| formula | space group | system | experiment | theory | remark | result |
|---|---|---|---|---|---|---|
| LiNbO3-type MgTiO3 | R3c | Br_O center, 1 in 24 | - | TPSS | doubtful: it includes the strain energy of another functional's geometry | substitution energy E_sub 6.02 eV |
| KScSe2 | R3m | (11-20) surface, 13.8 Å film | - | r²SCAN | - | surface formation energy 0.53 J/m² |
| Mg4Sc5Al | P4/mmm | Mn_Mg center (14-fold site), 1 in 16 | - | r²SCAN | - | substitution energy E_sub 0.71 eV |
| In2Ga3N5 | Cm | neutral N interstitial, 30-atom cell | - | WC | - | calculated HOMO-LUMO gap 0.000 eV |
| Zr2Ti2CrN5 | I4/mmm | neutral V_Cr center, 50-atom cell | - | r2SCAN+rVV10 | - | electronic density of states near the Fermi level (within about 0.4 eV) 0.325 states/eV per atom; spin polarization near EF -1.68 %; net spin magnetization integrated over the cell 10.74 μ_B; largest local magnetic moment (spin contribution) 2.409 μ_B |
| TbPtSb | F-43m | - | - | HSE06 | - | magnetization M 2.00 μ_B/atom |
| CaRh2GaSi | I4mm | In_Ga center, 1 in 5 | - | r²SCAN | - | substitution energy E_sub 0.88 eV |
| Mg2ZnN2 | I4/mmm | - | - | PBEsol | - | formation energy -0.53 eV atom⁻¹ |
| alpha-UO3 | P-3m1 | N_O center (2-fold site), 1 in 27 | UO3 (P-3m1): band gap = 2.26 eV (film, UV-vis spectroscopy) | HSE06 | - | calculated largest eigenvalue gap in the neighborhood of the Fermi level 1.181 eV; calculated HOMO-LUMO gap 0.807 eV; net spin magnetization integrated over the cell 1 μ_B; largest local magnetic moment (spin contribution) 0.603 μ_B |
| CaLa2ZrO6 | R-3 | (10-10) surface, 5.2 Å film | - | PBEsol | - | surface formation energy 1.06 J/m² |
| Nb3B2 | P4/mbm | N_B center, 1 in 12 | - | PBEsol | - | substitution energy E_sub 0.88 eV |
| Ca2La3Sn3 | P63/mcm | neutral V_Sn center, 32-atom cell, from the pure elements | - | LDA | doubtful: it includes the strain energy of another functional's geometry | formation energy E_f 3.18 eV |
| K2CdSiTe4 | I-42m | - | - | r²SCAN | - | formation energy -0.75 eV atom⁻¹ |
| BaSe2O5 | C2/c | neutral V_O center (site 1 of 3), 32-atom cell | - | HSE06+D3(BJ) | - | calculated largest eigenvalue gap in the neighborhood of the Fermi level 2.591 eV; calculated HOMO-LUMO gap 2.591 eV |
| W2CoPt(1 0 0) surface | I4/mmm | 3.8 Å film | - | r²SCAN | - | surface formation energy 2.95 J/m² |
| LiBiSe | P21/m | - | - | r²SCAN | - | volume 27.4 A^3/atom |